Q: What does vdW-DF-C09 give for BAlSb2 (R3m) (-0.5% biaxial strain in the (0001) plane)?
A: The volume is 23.8 Å³ per atom.

Q: What does DFT (PBEsol) give for SrBaOSe (P4/mmm) (at a pressure of 6 GPa)?
A: The volume is 24.2 Å³ per atom.

Task: estimate the DFT (PBEsol) result for Ga$_{3}$InAs$_{4}$ (Amm2) (+3% biaxial strain parallel to (001)).
Answer: volume 24.8 Å³ per atom

Q: What does DFT (PBEsol) give for GaInSb$_{2}$ (P3m1) (under uniaxial strain of +2% in the [11$\bar{2}$0] direction)?
A: The volume is 31.9 Å³ per atom.

Task: estimate the SevenNet-0 (machine-learned potential) result for SrLaCu10 (P6/mmm).
Answer: volume 15.9 Å³ per atom

Q: What does SevenNet-0+D3(BJ) (machine-learned potential) give for Ta$_{2}$O$_{5}$ (tantala) (Pmmn) (remark: doubtful)?
A: The volume is 14.0 Å³ per atom.
Experimentally, Ta2O5 (Pmmm) has a volume of 12.73 Å³/atom (diffraction).

Q: What does rev-vdW-DF2 give for SbBN$_{2}$ (Cmm2)?
A: The volume is 12.7 Å³ per atom.

Q: What does MACE-MPA-0 (machine-learned potential) give for Sr2HfZrO6 (P4/mmm)?
A: The volume is 14.5 Å³ per atom.

Q: What does DFT (r2SCAN) give for Nb$_{6}$As$_{5}$P (C2)?
A: The volume is 17.5 Å³ per atom.

Q: What does DFT (PBEsol) give for half-Heusler ScAuSn (F-43m) (+3% uniaxial strain along [001])?
A: The volume is 22.4 Å³ per atom.
Experimentally, unstrained ScAuSn (F-43m) has a volume of 22.04 Å³/atom (diffraction).

Task: estimate the MACE-MPA-0 (machine-learned potential) result for SnHf5N8 (R-3m) (-1% biaxial strain in the (0001) plane).
Answer: volume 13.1 Å³ per atom

Task: estimate the SevenNet-0 (machine-learned potential) result for FeSi-type cobalt monogermanide (at a pressure of 15 GPa).
Answer: volume 11.7 Å³ per atom